Calculated properties

crystal & symmetry & system & method & theoretical band gap [eV] & measured \\
\hline
SnGeSe2 & - & sheet & PBE & 1.02 & - \\
ordered Mg$_{0.25}$Cd$_{0.75}$O & P$\bar{4}$3m, #215 & - & HSE03 & 1.62 & - \\
orthorhombic tridymite (SiO2) & C2221 & - & HSE06@PBE & 7.27 & SiO2 (quartz, P3121): band gap 9.0 eV (approximate) \\
HfSiO$_{4}$ (010) & Cmmm, #65 & d$_{slab}$ = 9.8 Å & HSE06@PBE & 2.98 & bulk HfSiO4 (amorphous): band gap 6.0 eV \\
GaAl4As3Sb2 & R3m & (11-20) surface, 8.3 Å film & HSE06 & 1.54 & - \\
CdIn$_{2}$Se$_{4}$ (101) & I$\bar{4}$2m, #121 & d$_{slab}$ = 5.3 Å & HSE06@PBE & 2.15 & bulk CdIn2Se4 (P-42m): band gap 1.55 eV (photocurrent spectral response in a photoelectrochemical cell) \\
MgZnO2 & P3m1 & (11-20) surface, 6.6 Å film & PBE & 2.21 & Mg0.5Zn0.5O (alloy): band gap 4.5 eV (film) \\
NbSbO$_{5}$ & Cmc2$_{1}$, #36 & - & r2SCAN & 3.04 & - \\